Formula, Space group, Case, measured, Theory, Volume per atom [Å^3/atom]
V2NiAl7, I4/mmm, -, -, r2SCAN, 13.9
K2Ti2O5, C2/m, -, -, r²SCAN+rVV10, 15.3
W9H11, R-3m, -, -, r2SCAN, 8.3
LaRh2Si2, I4/mmm, -, -, r2SCAN, 17.6
TiW2B4C, P63/mmc, -, -, r2SCAN, 9.0
LaPt2Sn2, P63/mmc, -, -, r2SCAN, 24.1
CuSiB6, Cmce, -, -, HSEsol, 8.8
Pr2Cr2Si4C, Cmmm, no spin, -, PBE, 16.4
Zr2V3Ni, P63/mmc, -, -, r2SCAN, 15.8
NaScS2, Fd-3m, -, -, r2SCAN, 19.9
SnTaSe2, P63/mmc, -, -, r²SCAN+rVV10, 23.2
ScMoO4, I41/a, -, -, r2SCAN, 10.9
K2ZrWN4, I-4, -, -, r2SCAN, 18.6
MgMnSi, P4/nmm, -, -, r2SCAN, 16.7
VMo3H4, P63/mmc, no spin, -, r2SCAN, 8.5
Ra2AcBiO6, I4/m, -, -, r²SCANh, 18.1
rock-salt CaS, Fm-3m, -, volume 23.03 Å³/atom (diffraction), r2SCAN, 23.1
Se, R-3, -, volume 27.51 Å³/atom (diffraction), r²SCAN+D3, 27.4
HoLuS3, R3, -, -, r²SCAN+rVV10, 25.0
HgCd(CN)4, P-43m, -, -, r2SCAN, 25.9
ZrAl, R-3m, -, -, r2SCAN, 19.1
BaMn(CO3)F2, P63/m, -, volume 12.95 Å³/atom (diffraction), r²SCAN+rVV10, 12.6
TiNiSi, R3m, -, TiNiSi (Pnma): volume 13.19 Å³/atom (diffraction), r2SCAN, 13.8
SnTaS2, P63/mmc, -, volume 20.49 Å³/atom (diffraction), r²SCAN+rVV10, 20.8